DFT results

ZnGa$_2$SiSb$_4$ (space group P222$_1$, No. 17)
functional: HSE06+D3
computed min. direct gap: 0.82 eV
computed band-gap energy (incl. SOC): 0.47 eV
mass density: 5.54 g/cm3
decomposition energy (negative if stable): 41 meV/atom

palmierite-type strontium orthovanadate
functional: HSE06
computed min. direct gap: 5.58 eV
mass density: 4.46 g/cm3
decomposition energy (negative if stable): -70 meV/atom
experiment: band gap 3.75 eV (powder, UV-vis diffuse reflectance)

2H-zinc sulfide
functional: HSE06
computed min. direct gap: 3.44 eV
experiment: band gap 3.91 eV (2H, 2 K, gap at Gamma)

Sn$_3$As$_4$ (space group P-43m, No. 215)
functional: HSE06
computed min. direct gap: 1.12 eV
mass density: 5.55 g/cm3
decomposition energy (negative if stable): 10 meV/atom

Ba4HfAs4 (space group P-43n)
functional: HSE06
computed min. direct gap: 1.73 eV

Mg$_2$In$_4$Se$_3$S$_5$ (space group Cm, No. 8)
functional: HSE06
computed min. direct gap: 2.15 eV

Ag$_2$AuSn$_5$P$_6$ (space group Cm, No. 8)
functional: HSE06
computed min. direct gap: 0.97 eV

LiAg$_2$SbSeS$_3$ (space group Pc, No. 7)
functional: HSE06
computed min. direct gap: 1.71 eV

La$_2$MgO$_4$ (space group Cmce, No. 64)
functional: PBE0
computed min. direct gap: 5.57 eV
computed band-gap energy (incl. SOC): 5.53 eV
mass density: 6.34 g/cm3
decomposition energy (negative if stable): 56 meV/atom

Tl$_2$PbCr$_2$O$_8$ (space group R-3m, No. 166)
functional: HSE06
computed min. direct gap: 3.24 eV
computed band-gap energy (incl. SOC): 2.76 eV

LiSm3SiSe3S4 (space group P63)
functional: HSE06
remark: 4f levels left out
computed min. direct gap: 2.43 eV

Gd$_3$AsO$_3$ (space group C2/m, No. 12)
functional: HSE06
computed min. direct gap: 1.90 eV

CuGaSi$_2$As$_4$ (space group I-4, No. 82)
functional: r2SCAN
computed min. direct gap: 0.85 eV

Hf$_2$Pt$_2$InSb (space group I-42d, No. 122)
functional: HSE06
computed min. direct gap: 1.18 eV

SnGe$_2$I$_6$ (space group R-3, No. 148)
functional: HSE06
computed min. direct gap: 2.51 eV

Ca$_2$Sn$_3$O$_8$ (space group R-3m, No. 166)
functional: HSE06
computed min. direct gap: 4.38 eV

HgIn$_2$GaS$_3$ (space group P-3m1, No. 164)
functional: HSE06+D3
computed min. direct gap: 0.94 eV
computed band-gap energy (incl. SOC): 0.21 eV
mass density: 5.68 g/cm3
decomposition energy (negative if stable): 98 meV/atom

Bi2O(SeO4)2 (space group P-1)
functional: HSE06
computed min. direct gap: 4.71 eV
computed band-gap energy (incl. SOC): 4.18 eV

Cu$_2$ZnGaAlSe$_5$ (space group P1, No. 1)
functional: r2SCAN
computed min. direct gap: 0.97 eV

CaGeN2 (space group Pca21)
functional: HSE06
computed min. direct gap: 3.85 eV

BeMoN$_2$ (space group P6$_3$mc, No. 186)
functional: r2SCAN+rVV10
computed min. direct gap: 1.30 eV

Ga5Al3O12 (space group P1)
functional: HSE06
computed min. direct gap: 4.91 eV
computed band-gap energy (incl. SOC): 4.87 eV
mass density: 5.15 g/cm3
decomposition energy (negative if stable): 3 meV/atom

Ca2SiTeO7 (space group Imma)
functional: HSE06
computed min. direct gap: 4.49 eV
mass density: 4.73 g/cm3
decomposition energy (negative if stable): 69 meV/atom

PbBi2S4 (space group Pnma)
functional: HSEsol
computed min. direct gap: 1.55 eV
mass density: 7.32 g/cm3
decomposition energy (negative if stable): 2 meV/atom
experiment: density 7.04 g/cm³ (galenabismuthite, 298 K, specific gravity)

Cu2PdO3 (space group Cccm)
functional: r2SCAN+U
computed min. direct gap: 1.58 eV

Cd(NH$_3$)$_2$Cl$_2$ (diamminecadmium chloride) (space group Cmm2, No. 35)
functional: HSE06
computed min. direct gap: 5.09 eV

CaMg$_2$Sb$_2$ (space group P-3m1, No. 164)
functional: HSE06
computed min. direct gap: 2.06 eV

CsYO$_2$ (space group P6$_3$/mmc, No. 194)
functional: HSE06
computed min. direct gap: 4.52 eV

NdYO$_2$(O$_2$) (space group Cm, No. 8)
functional: r2SCAN
remark: 4f levels left out
computed min. direct gap: 4.43 eV

Bi$_2$Pd$_3$Se$_6$ (space group I-43m, No. 217)
functional: HSE06
computed min. direct gap: 1.65 eV
mass density: 4.66 g/cm3

LuBiCl$_6$ (space group C2, No. 5)
functional: r2SCAN
computed min. direct gap: 4.57 eV

Ca$_3$V$_2$O$_8$ (calcium orthovanadate) (space group P2$_1$/c, No. 14)
functional: PBEsol
computed min. direct gap: 3.84 eV
experiment: Ca3V2O8 (R3c): optical gap 3.55 eV (powder, UV-vis diffuse reflectance onset)